Simulation summary

LDA gives the cobalt nickel silicide CoNi3Si4 (space group R3) (-1% [0001] uniaxial strain) a density of states N(E) averaged over approximately EF ± 0.2 eV of 0.260 states/eV per atom, a total energy per atom referenced to zero strain of 0.752 meV atom⁻¹ and a uniaxial stress (tension positive) of -2.430 GPa.
RPBE predicts that wurtzite CuCl (space group P63mc) (+1.6% uniaxial strain along [1-100], other dimensions held) has a calculated min. direct gap of 0.550 eV. As measured, unstrained CuCl (F-43m) has a band gap of 3.4 eV.
PBEsol predicts that ordered CdSe0.5Te0.5 (space group P-4m2) (biaxial ε∥ = +1%, (001) plane) has a total energy per atom referenced to zero strain of 0.684 meV atom⁻¹ and an average in-plane stress (tensile positive) of 0.406 GPa.
PBEsol gives Y2GaVO7 (space group Cm) (-0.75% uniaxial strain along [010]) a distance from V to its farthest first-shell neighbor of 1.742 Å and an average transverse strain of 0.278 %.
WC gives the lanthanum yttrium cobalt phosphide LaYCo4P4 (space group C2/m) (ferromagnetic (110) planes stacked antiferromagnetically) (remark: doubtful: it includes the strain energy of another functional's geometry) an energy difference ΔE relative to the calculation started from ferromagnetic (FM) order of 49.51 meV per Co atom.
PET-OMat-S (machine-learned potential) gives wurtzite GaN (+1.5% axial strain along [11-20] at fixed cross-section) a lowest zone-centre optic mode frequency (negative when imaginary) of 147.4 cm-1.
PBEsol predicts that Li4SrSe2I2 (space group P4/mmm) has a mean atomic volume of 27.4 Å³ per atom.
PBE predicts that the lanthanum cobalt palladium silicide LaCoPdSi2 (space group I-4m2) has a density of states N(E) averaged over approximately EF ± 0.2 eV of 0.581 states/eV per atom, a spin polarisation of the electronic states near the Fermi level of -2.40 % and a largest local magnetic moment (spin contribution) of 0.963 Bohr magnetons.
SevenNet-l3i5 (machine-learned potential) predicts that MnCoNi6 intermetallic (space group P4/mmm) (-1% [001] uniaxial strain) has a mean atomic volume of 11.0 Å³ per atom.
r2SCAN gives La4MnOS6 (space group P6_3mc) (remark: not the ground state) a formation energy of -2.50 eV/atom.
rigid-ion Morse (force field) gives TiGeO4 (space group Cmmm) (-1.6% biaxial strain in the (001) plane) a total energy per atom referenced to zero strain of 7.695 meV atom⁻¹ and an average in-plane stress (tensile positive) of -7.989 GPa.
PBEsol gives Sr3TiMoO7 (space group I4mm) a density of states N(E) averaged over approximately EF ± 0.4 eV of 0.229 states/eV per atom.
PBEsol gives IrRhCo2 (space group R-3m) (+1.5% shear strain between [0001] and [1-100]) a net magnetization of 0.99 μB/atom.
HSE06@PBE gives PbSrHfSnO6 (space group Pmmm) (cell parameters taken from BaSrHfSnO6) a calculated min. direct gap of 4.665 eV.
PBE predicts that Ga2AlP3 (space group I-4m2) (-2.4% biaxial strain in the (001) plane, other dimensions held) has a mean nearest-neighbour distance of 2.345 Å, a shortest P–neighbor distance in the first coordination shell of 2.344 Å and a distance from P to its farthest first-shell neighbor of 2.348 Å.
PET-MAD-S 1.6 (machine-learned potential) predicts that the cesium yttrium copper sulfide CsY2CuS4 (space group Cmcm) has a formation energy of -1.94 eV/atom.